{"compound": "B2 YZn", "space_group": "Pm-3m", "method": "DFT (PBEsol)", "V/N [A^3/atom]": 21.6, "measured": "volume = 22.56 Å³/atom (diffraction)"}
{"compound": "TaWN2", "space_group": "P3m1", "method": "r2SCAN meta-GGA", "density of states N(E) averaged over approximately EF ± 0.2 eV [states/eV per atom]": 0.733, "mean Fermi velocity ⟨vF⟩ [10⁵ m/s]": 2.767}
{"compound": "rhombohedral Ga5Al2PAs6", "space_group": "R3m", "method": "GFN1-xTB (tight binding)", "C44 [GPa]": 26.91, "isotropic Poisson ratio (VRH)": 0.273, "HV (empirical estimate) [GPa]": 4.367, "aggregate compressional wave velocity VP [km/s]": 4.527, "speed of sound (shear waves, polycrystal) [km/s]": 2.528, "θD from elastic constants [K]": 294.0}
{"compound": "Al4Te2SeS", "space_group": "P3m1", "system": "-3% biaxial strain in the (0001) plane", "method": "B3PW91", "calculated electronic band gap [eV]": 1.53}
{"compound": "hexagonal MnFeSn", "space_group": "P63/mmc", "method": "r2SCAN meta-GGA", "remark": "doubtful: it includes the strain energy of another functional's geometry", "ΔHf [eV atom⁻¹]": 0.20}
{"compound": "monoclinic Ga8P7As", "space_group": "Cm", "method": "r2SCAN meta-GGA", "ΔHf [eV atom⁻¹]": -0.51}
{"compound": "tetragonal CsRbNaScF6", "space_group": "P4/nmm", "method": "rev-vdW-DF2", "compression modulus [GPa]": 40}
{"compound": "tetragonal Dy4La3Fe16", "space_group": "I-42m", "method": "DFT (PBE)", "V/N [A^3/atom]": 17.0}
{"compound": "Li2CoTiO4", "space_group": "P1", "system": "P1 order", "method": "MACE-MPA-0 (machine-learned potential)", "remark": "not the ground state", "V/N [A^3/atom]": 9.3}
{"compound": "SnSi3Ge4", "space_group": "P3m1", "method": "DFT (PBEsol)", "density of states N(E) averaged over approximately EF ± 0.2 eV [states/eV per atom]": 0.092}
{"compound": "orthorhombic Mo2SeTe3", "space_group": "Imm2", "method": "rev-vdW-DF2", "unit-cell edge length a [Å]": 3.474, "b [Å]": 27.88, "c-axis lattice parameter [Å]": 6.006, "calculated density [g cm⁻³]": 7.464, "average nearest-neighbor distance [Å]": 2.669}
{"compound": "orthorhombic Ti3WSi8", "space_group": "Amm2", "system": "under uniaxial strain of +1% in the [100] direction", "method": "PET-OMAD-S (machine-learned potential)", "V/N [A^3/atom]": 13.9}
{"compound": "rhombohedral FeZnTe2", "space_group": "R3m", "method": "DFT (PBEsol)", "remark": "not the ground state", "density of states N(E) averaged over approximately EF ± 0.2 eV [states/eV per atom]": 1.343, "mean Fermi velocity ⟨vF⟩ [10⁵ m/s]": 1.346, "spin polarisation near the Fermi level [%]": -76.61, "largest atomic spin magnetic moment [Bohr magnetons]": 2.923}
{"compound": "trigonal TaWMoP3", "space_group": "P3m1", "system": "under uniaxial strain of +1.5% in the [0001] direction", "method": "revPBE", "remark": "doubtful: the k-mesh, or the interpolation on it, may be too coarse", "density of states N(E) averaged over approximately EF ± 0.2 eV [states/eV per atom]": 0.429}
{"compound": "GeCO4", "space_group": "F-43m", "method": "DFT (PBE)", "ΔHf [eV atom⁻¹]": -0.98}
{"compound": "SbTe4", "space_group": "P4/mcc", "system": "on the lattice of NbTe4", "method": "WC", "remark": "doubtful", "density of states N(E) averaged over approximately EF ± 0.2 eV [states/eV per atom]": 0.693}
{"compound": "B2 WMo", "space_group": "Pm-3m", "system": "-0.75% biaxial strain in the (001) plane", "method": "EAM (force field)", "E(ε) − E(0) [meV/atom]": 2.994, "mean in-plane stress σ∥ (positive = tensile) [GPa]": -4.031}
{"compound": "HfTiN2F2", "space_group": "P-4m2", "method": "rVV10", "ΔHf [eV atom⁻¹]": -2.24}
{"compound": "LaMoP3", "space_group": "Ama2", "system": "at 2 GPa", "method": "DFT (PBEsol)", "longest P bond length in the first coordination shell [Å]": 2.466, "volume change [%]": -6.463}
{"compound": "stishovite (SiO2)", "space_group": "P42/mnm", "system": "+3% uniaxial strain along [100], other dimensions held", "method": "GW (G₀W₀@PBE)", "calculated minimum direct band gap [eV]": 7.460, "measured": "unstrained SiO2 (P42/mnm): optical gap = 8.75 eV (single crystal, 290 K, optical absorption threshold)"}
{"compound": "cubic PbZrO3", "space_group": "Pm-3m", "method": "DFT (PBEsol)", "minimum optical phonon frequency ω_min at the Γ point (imaginary modes negative) [1/cm]": -131.8}
{"compound": "monoclinic Zr2Nb2Si3Ge", "space_group": "Pm", "method": "DFT (PBEsol)", "calculated electronic band gap [eV]": 0.00}
{"compound": "monoclinic LaB3O6", "space_group": "C2", "method": "DFT (PBEsol)", "calculated minimum direct band gap [eV]": 4.899}
{"compound": "monoclinic MoSn2S6", "space_group": "C2/m", "system": "-1.2% (001) biaxial strain", "method": "rev-vdW-DF2", "unit-cell edge length a [Å]": 12.87, "b [Å]": 3.488, "c-axis lattice parameter [Å]": 8.618, "calculated density [g cm⁻³]": 4.591, "average nearest-neighbor distance [Å]": 2.481, "shortest Sn–X distance (X in the first shell) [Å]": 2.546}
{"compound": "cubic LiZnAuSn", "space_group": "F-43m", "method": "DFT-LDA", "density of states N(E) averaged over approximately EF ± 0.2 eV [states/eV per atom]": 0.228}
{"compound": "hexagonal CrNiAs", "space_group": "P-62m", "system": "[11-20]–[1-100] shear strain: +4.5%", "method": "DFT (PBEsol)", "average nearest-neighbor distance [Å]": 2.362, "shortest Ni–X distance (X in the first shell) [Å]": 2.286, "longest Ni bond length in the first coordination shell [Å]": 2.858}
{"compound": "tetragonal Ag3Cl2F", "space_group": "I4/mmm", "method": "DFT (PBEsol)", "ΔHf [eV atom⁻¹]": -0.57}
{"compound": "hexagonal ScTaInC", "space_group": "P63mc", "system": "+1.6% (0001) biaxial strain", "method": "DFT (PBEsol)", "unit-cell edge length a [Å]": 3.258, "c-axis lattice parameter [Å]": 14.49, "calculated density [g cm⁻³]": 8.794, "average nearest-neighbor distance [Å]": 2.417, "shortest C–X distance (X in the first shell) [Å]": 2.178, "longest C bond length in the first coordination shell [Å]": 2.272}
{"compound": "trigonal NbReSe3Te", "space_group": "P3m1", "method": "r²SCAN+rVV10", "calculated electronic band gap [eV]": 0.00}
{"compound": "fluorite-type CoSi2", "system": "-1.5% (111) biaxial strain, out-of-plane dimension fixed", "method": "DFT (PBEsol)", "minimum optical phonon frequency ω_min at the Γ point (imaginary modes negative) [1/cm]": 357.8}
{"compound": "orthorhombic SnGa2O4", "space_group": "Ama2", "method": "DFT-LDA", "calculated electronic band gap [eV]": 2.92}
{"compound": "tetragonal CrNi6Al", "space_group": "P4/mmm", "method": "MACE-MPA-0 (machine-learned potential)", "ΔHf [eV atom⁻¹]": -0.23}